Computed values

orthorhombic La3SbN2 (space group #59) was studied in r2SCAN, where its volume equals 25 Å³/atom.
Within r2SCAN, orthorhombic Na3AlAs2 (space group #72) is found to have a magnetization M of 0.0 μ_B/atom.
hexagonal SrAs (space group #189) was studied in r²SCAN+rVV10, where its density ρ equals 4.42 g/cc, its E_hull (compound itself excluded from the hull) equals -23 meV/atom and its cohesive energy Ec equals 3.80 eV atom⁻¹.
trigonal Ti2V4O9 (space group #165) was studied in HSE06, on the structure from r²SCAN+U, where its high-frequency dielectric constant equals 9.17.
Within r2SCAN, the tetragonal NiNbO4(110) surface (space group #109) is found to have a surface energy per unit area of 1.2 J/m2.
monoclinic ordered LiSn0.5Ge0.5S2 (space group #8) was studied in G0W0@r²SCAN (with r²SCAN's spin-orbit coupling added), where its computed smallest direct gap from G0W0 with spin-orbit coupling equals 3.27 eV and its computed G0W0+SOC direct–fundamental gap difference equals 0.09 eV.
Within vdW-DF3-opt2, trigonal Mg2Al2Se5 (space group #164) is found to have a magnetization M of 0.0 μ_B/atom.
Within r2SCAN, rhombohedral Mg2Pd4AlSn (space group #166) is found to have a heat of formation of -0.7 eV atom⁻¹.
monoclinic Cs3BAsP (space group #9) was studied in HSE06, where its computed lowest direct bandgap equals 2.41 eV.
The (101) surface of Ti3P (space group P42/n) was studied in r2SCAN, where its workfunction equals 3.7 eV.
C49 TiSi2 (space group Cmcm) was studied in r2SCAN, where its density ρ equals 4.07 g/cc, its E_hull (compound itself excluded from the hull) equals -14 meV/atom, its cohesive energy Ec equals 5.21 eV atom⁻¹ and its electronic density of states at the Fermi level N(EF) equals 0.24 per eV per atom. Experimentally, it has a density of 3.85 g/cm³ (C49, X-ray).
rhombohedral ordered ZnTe0.75Se0.25 (space group #160) was studied in r2SCAN, where its magnetization M equals 0.0 μ_B/atom.
monoclinic Cu2CdGeTe2S2 (space group #5) (temperature: 300, mass of: S, mass: 127.6) was studied in Boltzmann equation in r²SCAN, with S's mass set to 127.6, where its κl,avg (300 K, BTE, r2SCAN, mass of one element modified) equals 3.73 W/m-K, its lattice thermal conductivity along the most conductive direction at 300 K (BTE, r2SCAN, atomic mass of one element changed) equals 4.15 W/m-K, its lattice thermal conductivity along the least conductive direction at 300 K (BTE, r2SCAN, one element's atomic mass modified) equals 3.30 W/m-K, its ratio of κph along the most conductive direction to that along the least conductive at 300 K with one element assigned a different mass (Boltzmann transport, r²SCAN meta-GGA) equals 1.26, its orientationally averaged lattice thermal conductivity κl at 300 K with monoisotopic elements and mass substitution on one species (Peierls–Boltzmann equation, r2SCAN) equals 3.77 W/m-K and its mean phonon Γ/ω at 300 K (r2SCAN BTE, atomic mass of one species altered) equals 2.06 %.
orthorhombic La4Ga6O15 (space group #46) was studied in r²SCANh (remark: without LO-TO splitting), where its highest phonon wavenumber at q = 0 (without LO–TO splitting) equals 770 cm⁻¹.
Within r2SCAN, C14 ScFe2 (space group #194) is found to have a density ρ of 5.93 g/cc, an E_hull (compound itself excluded from the hull) of 18 meV/atom, a cohesive energy Ec of 4.60 eV atom⁻¹ and an electronic density of states at the Fermi level N(EF) of 0.69 per eV per atom.
rhombohedral Ta3MnFe8 (space group #160) was studied in r2SCAN, where its site magnetic moment (max.) equals 3.63 Bohr magnetons, its saturation magnetization equals 1.45 T, its magnitude of the spin polarisation P at the Fermi energy equals 12 % and its energy by which FM order is favored over the best competing order equals 32 meV per magnetic atom.
orthorhombic MgCd2S3 (space group #36) was studied in r²SCANh, of the electrons alone, at long wavelengths, where its birefringence equals 0.016 and its index of refraction (n) equals 2.138.
orthorhombic Bi2MoO6 (space group #29) was studied in r²SCANh, where its computed lowest direct bandgap equals 3.21 eV, its computed band gap including spin-orbit coupling equals 3.16 eV, its density ρ equals 8.10 g/cc and its E_hull (compound itself excluded from the hull) equals -18 meV/atom. In experiments on Bi2MoO6 (Pca21), the band gap is 2.64 eV (orthorhombic gamma (Aurivillius), powder, UV-visible diffuse reflectance) and the density is 8.25 g/cm³ (γ, X-ray density, X-ray diffraction).
Within phonons alone in r²SCAN, at 300 K, orthorhombic Sc4As3Se (space group #65) is found to have an electron λ_mfp (300 K, r2SCAN) of 14.3 nm.
Within r2SCAN, the orthorhombic CuCdAlTe3(310) surface (space group #20) is found to have a surface energy per unit area of 0.3 J/m2.
tetragonal ordered CuGa0.5Al0.5S2 (space group #82) was studied in r2SCAN, where its shear modulus equals 39 GPa and its Young's modulus of elasticity equals 102 GPa.
Within Boltzmann equation in PET-MAD, on a structure that the potential relaxed and DFT didn't, ZB indium arsenide (temperature: 300, grain: 20) is found to have a mean LTC at 300 K (phonon Boltzmann equation, machine-learned force field) of 23.73 W/m-K, a κL along the highest-κL direction (BTE, MLIP, 300 K) of 23.73 W/m-K, a MLIP-BTE phonon thermal conductivity at 300 K, minimised over all directions of 23.73 W/m-K, a ratio of largest to smallest principal lattice thermal conductivity at 300 K from the phonon Boltzmann equation with a machine-learnt potential of 1.00, a MLIP-BTE average κ_lat at 300 K with no isotope scattering of 23.77 W/m-K and an avg. phonon linewidth/frequency (300 K, BTE, ML potential) of 1.28 %. Measurements on it find a thermal conductivity of 0.26 W/(cm K) (300 K).
trigonal Ba3Si6O9N4 (space group #143) was studied in r2SCAN, where its shear modulus equals 57 GPa and its Young's modulus of elasticity equals 143 GPa.
orthorhombic Ti3CAs (space group #63) was studied in r2SCAN, where its volume equals 14 Å³/atom.
orthorhombic rubidium peroxide (space group #71) was studied in r²SCAN+rVV10, where its volume equals 22 Å³/atom.
thortveitite-type manganese pyrovanadate was studied in HSE06, where its ω_max(Γ) in HSE06 without LO-TO splitting equals 939 cm⁻¹, its band strength A of the most intense infrared absorption with the HSE06 hybrid functional equals 3623 km/mol per formula unit, its total IR intensity per unit volume (HSE06) equals 95.91 km/mol per Å³ and its fraction of the total IR intensity in the strongest line (HSE06) equals 27 %.
Within Ziman's formula (on r²SCAN's electron-phonon coupling, with PBEsol's spin-orbit correction), tetragonal TaW7 (space group #123) is found to have a (1/ρ)(dρ/dT) of the phonon-limited resistivity at 300 K in r2SCAN with any SOC correction of 0.369 % per K.
Within HSE06, orthorhombic LiNiMnO4 (space group #74) is found to have a computed energy gap of 2.1 eV.
BaZn2Sn2 (space group P4/nmm) was studied in the Boltzmann equation for a metal (on r²SCAN's electron-phonon coupling, with PBEsol's spin-orbit correction), where its electron mean free path λ at 300 K (r2SCAN, with any SOC correction) equals 10.1 nm, its r2SCAN electron-phonon resistivity at 300 K, SOC-corrected where applicable equals 24.21 μΩ-cm, its r2SCAN square-wire resistivity ρ (w = 8 nm, T = 300 K, any SOC correction included) equals 40.6 μΩ-cm, its electron transport relaxation time τtr at 300 K (Drude model, r2SCAN, incl. any SOC correction) equals 10.1 fs, its ρ_max/ρ_min over crystal directions equals 9.80 and its phonon-limited resistivity along the most conductive direction at 300 K equals 16.96 μΩ-cm.
monoclinic SrSn3S4 (space group #6) was studied in r²SCAN+rVV10, where its computed energy gap equals 0.9 eV.
Within HSE06, AlAsO3 (space group R-3) is found to have a magnetization M of 0.0 μ_B/atom.
Within phonons alone in PBEsol, with the spins held in order, at 300 K, Cu2ZnMnTe4 (space group I-42m) is found to have a phonon-limited electrical resistivity at 300 K of 88.51 μΩ-cm and a mean free path of conduction electrons at 300 K limited by lattice vibrations alone of 4.56 nm.